Calculated properties

According to PBE, Hf9V3WP (space group P63/mmc, #194) has a largest spin moment on one atom of 0.000 μB.

At the PBEsol level, nickel monosilicide (space group P63/mmc, #194) (starting from the NiAs-type structure) shows a formation energy of -0.47 eV per atom. Experiment gives NiSi (Pnma) a formation enthalpy of -89.6 kJ/mol (298 K).

At the r²SCAN level, full-Heusler MnCo2Si shows a density of states within about 0.2 eV of the Fermi level of 0.270 states/eV per atom, a mean Fermi velocity of 5.877 10⁵ m/s, a spin polarisation near the Fermi level of 99.34 % and a largest spin moment on one atom of 3.152 μB. Measurements on MnCo2Si (Fm-3m) find an ordered moment of 3.57 μB (Heusler, for Mn).

At the PBEsol level, monoclinic hafnium dioxide shows a shear modulus (Hill average) of 104.8 GPa, a Young's modulus (Hill average) of 268.2 GPa, an energy relative to the fluorite structure of -69.45 meV/atom, a Poisson's ratio (Hill average) of 0.280 and a longitudinal speed of sound in a polycrystal of 5.760 km/s. As measured, it has a shear modulus of 109.2 GPa (powder, sonic resonance at room temperature) and a Young's modulus of 240 GPa (monoclinic, 298 K). As measured, HfO2 (phase not stated) has a Poisson's ratio of 0.2.

According to PBE, SnGeSi6 (space group P-42m, #111) has a lowest optical phonon at the zone centre (negative if imaginary) of 80.44 cm⁻¹.

At the rev-vdW-DF2 level, 3C-silicon carbide (remark: without LO-TO splitting) shows a highest zone-center phonon frequency of 777 cm⁻¹. When it is measured, the highest zone-centre phonon is 797.5 cm⁻¹ (3C (zinc blende), 292 K, FTIR reflectance).

At the LDA level, W2MoSi6 (space group Fmmm, #69) (under uniaxial strain of +0.8% in the [010] direction) (remark: doubtful) shows a density of states within about 0.2 eV of the Fermi level of 0.099 states/eV per atom.

At the PBE level, SnSiO4 (space group C2, #5) (+2% uniaxial deformation along [100], cell otherwise fixed) shows a mean distance to the nearest neighbour of 1.708 Å, a shortest distance from Si to its first shell of neighbours of 1.622 Å and a longest distance from Si to its first shell of neighbours of 1.643 Å.

At the revTPSS level, TiNbRu2 (space group P4/mmm, #123) ((001)-plane biaxial strain: +2%, cell clamped out of plane) shows a density of states within about 0.2 eV of the Fermi level of 0.891 states/eV per atom and a mean Fermi velocity of 3.380 10⁵ m/s.

According to PBE, K2NiF4-type Ba2RuO4 has a volume of 15.7 Å³ per atom.

At the LDA level, WC-type niobium mononitride shows a volume of 10.7 Å³ per atom. In the lab, NbN (P-6m2) shows a volume of 10.44 Å³/atom (diffraction).

According to PBEsol, Cd3BeS3Se (space group R3m, #160) has a formation energy of -0.67 eV per atom.

According to LDA, B4 zinc(II) oxide (under uniaxial strain of -2% in the [1-100] direction) has a lowest optical phonon at the zone centre (negative if imaginary) of 87.31 cm⁻¹.

At the PBE level, Ba2ZrPbO6 (space group Fm-3m) (+1% biaxial strain in the (111) plane) shows a volume of 16.2 Å³ per atom.

According to PBE, Fe2PtNi (space group Pmmm) has a density of states within about 0.2 eV of the Fermi level of 0.604 states/eV per atom, a mean Fermi velocity of 4.247 10⁵ m/s, a spin polarisation near the Fermi level of -41.00 % and a largest spin moment on one atom of 2.723 μB.

At the LDA level, Ni2MnSi (space group Fm-3m) shows a theoretical band gap of 0.00 eV.

At the PBEsol level, AlBP2 (space group P3m1, #156) (remark: doubtful: it includes the strain energy of another functional's geometry) shows a formation energy of 0.00 eV per atom.

At the PET-OMat-S (machine-learned potential) level, TiNbTa2Si8 (space group C222, #21) shows a volume of 14.6 Å³ per atom.

According to PET-OMat-S (machine-learned potential), Cd3Pr (space group R-3m, #166) (+1% (0001) biaxial strain) has an energy relative to the unstrained cell of 1.269 meV/atom and a mean in-plane stress, positive in tension of 0.820 GPa.

At the PBEsol level, Cd3ZnPbSeTe4 (space group C222, #21) (remark: doubtful: it includes the strain energy of another functional's geometry) shows a formation energy of -0.31 eV per atom.

At the Stillinger-Weber (force field) level, Cd2HgSSe2 (space group I-4m2, #119) shows a shear modulus (Hill average) of 29.19 GPa, a Young's modulus (Hill average) of 74.48 GPa, an elastic constant C11 of 97.05 GPa, an elastic constant C12 of 28.99 GPa, an elastic constant C13 of 39.73 GPa and an elastic constant C33 of 87.00 GPa.

According to LDA, GaAlP2 (space group P3m1, #156) has a lowest optical phonon at the zone centre (negative if imaginary) of 88.52 cm⁻¹.

At the PBE level, AuCu3-type LaBi3 (remark: doubtful) shows a density of states within about 0.2 eV of the Fermi level of 0.609 states/eV per atom and a mean Fermi velocity of 6.991 10⁵ m/s.

At the LDA level, CoPtNi2 (space group P2/m, #10) shows a density of states within about 0.2 eV of the Fermi level of 1.417 states/eV per atom, a mean Fermi velocity of 2.466 10⁵ m/s, a spin polarisation near the Fermi level of -71.97 % and a largest spin moment on one atom of 1.814 μB.

At the r²SCAN level, LiCoOSe (space group R3m, #160) (at 4.5 GPa) shows a mean electron effective mass of 2.10 electron masses.

According to PBE, NiMn2Se4 (space group Fd-3m, #227) (remark: doubtful) has a density of states within about 0.4 eV of the Fermi level of 0.558 states/eV per atom, a spin polarisation near the Fermi level of 21.95 % and a largest spin moment on one atom of 3.192 μB.

At the PBEsol level, rubidium chloride (space group Fm-3m, #225) (at the lattice parameters of KCl) (remark: doubtful) shows a hole mass (harmonic mean over directions) of 1.323 m_e.

According to PBE, RuPtInSb (space group Cm, #8) has a formation energy of -0.19 eV per atom.

According to r²SCAN, PbHgSe2 (space group R-3m, #166) (at 1 GPa) has a lattice constant a of 4.217 Å, a lattice constant c of 20.28 Å, a density of 9.023 g/cm³, a mean distance to the nearest neighbour of 2.929 Å and a mean distance from the Se site to its 6 nearest neighbours of 2.966 Å.

At the PBEsol level, an isolated sheet of palladium selenite (biaxially strained in plane by +3%) shows a mean distance to the nearest neighbour of 1.787 Å, a height between the outermost atoms of 3.811 Å, a shortest distance from Pd to its first shell of neighbours of 2.009 Å and a longest distance from Pd to its first shell of neighbours of 2.014 Å.

At the MACE-MPA-0 (machine-learned potential) level, CdZnAl4O8 (space group F-43m) shows a bulk modulus of 175 GPa.

At the PBEsol level, lithium metathioborate (space group P3m1, #156) (under uniaxial strain of +2% in the [0001] direction) shows a hole mass (harmonic mean over directions) of 0.879 m_e.